How well do first-principles methods describe C10H15N3O8 (P1)?

Volume. Calculations give 8.533 Å³/atom with rVV10, 8.377 Å³/atom with r2SCAN+D3(BJ), 8.508 Å³/atom with HSE06+D3, 8.919 Å³/atom with vdW-DF2, 8.541 Å³/atom with SevenNet-l3i5+D3(BJ) (machine-learned potential), 8.666 Å³/atom with SevenNet-0+D3(BJ) (machine-learned potential), 8.661 Å³/atom with PET-OMat-S+D3(BJ) (machine-learned potential) and 8.27 Å³/atom with r2SCAN+rVV10. In the lab it is 8.78 Å³/atom (291 K, diffraction).